DFT results

formula & symmetry & system & theory & remark & magnetic moment per atom [μ_B/atom] & observed \\
\hline
LaMnO3 & Imma, no. 74 & - & HSE06 hybrid DFT & - & 0.8 & - \\
DyCoGa5 & P4/mmm & - & PBEsol+SOC & - & 0.6 & - \\
FeCo5Pd & R3m, no. 160 & -2.4% uniaxial strain along [11-20] & r2SCAN meta-GGA & - & 1.7 & - \\
ordered Mg0.25Zn0.75Co & P4/mmm, no. 123 & - & r2SCAN meta-GGA & - & 0.8 & - \\
Pb2FeMoO6 & Fm-3m & on the lattice of Ba2FeMoO6 & WC & - & 0.4 & - \\
CoAg2PdIn2 & P3m1, no. 156 & - & MS-PBEl & - & 0.3 & - \\
Rh4Au2Ni5 & P-1 & - & r2SCAN meta-GGA & - & 0.7 & - \\
CoPt2Ni8 & C2/m & - & HISS & - & 0.9 & - \\
TiHf2VO8 & C222, no. 21 & +2% biaxial strain in the (100) plane & OFR2 & - & 0.1 & - \\
CrSeBr & C2/m, no. 12 & spins 120° spiral & LDA+U & - & 0.0 & - \\
Mn3Co3Ni2 & Immm, no. 71 & +1% biaxial strain in the (100) plane & HSE12s & - & 2.2 & - \\
Sc2MnTeO8 & Cmmm, no. 65 & spins ferromagnetic & DFT-LDA & - & 0.2 & - \\
TiMnCoGa & F-43m & -2.4% biaxial strain in the (001) plane, other dimensions held & AM05 & - & 0.2 & - \\
TiTe3 & P4/mmm, no. 123 & -2% biaxial strain in the (110) plane & PBEsol+SOC & - & 0.5 & - \\
Fe3GaC2 & P63/mmc, no. 194 & - & HSE06 hybrid DFT & - & 1.1 & - \\
V2Pt2S6TeSe & P1 & spins ferromagnetic & r2SCAN+D3(BJ) & - & 0.2 & - \\
BeFe2Si & P4/mmm, no. 123 & - & DFT-LDA & - & 0.2 & - \\
Co4VGe & Pmc21, no. 26 & - & r2SCAN meta-GGA & doubtful: the cells may differ in a second way, such as a distortion that only some of them made, so their differences needn't come from the stated change & 0.4 & - \\
Mn3B4 & Immm, no. 71 & -1.6% biaxial strain in the (100) plane & DFT (PBEsol) & - & 0.6 & - \\
Pt3Ni4Cu & I4/mmm, no. 139 & at 15 GPa & DFT (PBEsol) & doubtful & 0.2 & - \\
L21 Co2FeSi & - & - & HSEsol & - & 1.5 & saturation moment per atom 1.5 μB (Heusler L2_1, low temperature magnetometry) \\
Mn2O3 & R-3, no. 148 & -1% biaxial strain in the (0001) plane & SCAN+rVV10 & - & 1.6 & - \\
CsOsBr6 & R-3m, no. 166 & at 4 GPa & rSCAN & - & 0.4 & - \\
LiLa2RuO6 & C2/m, no. 12 & - & HSE06 hybrid DFT & - & 0.3 & - \\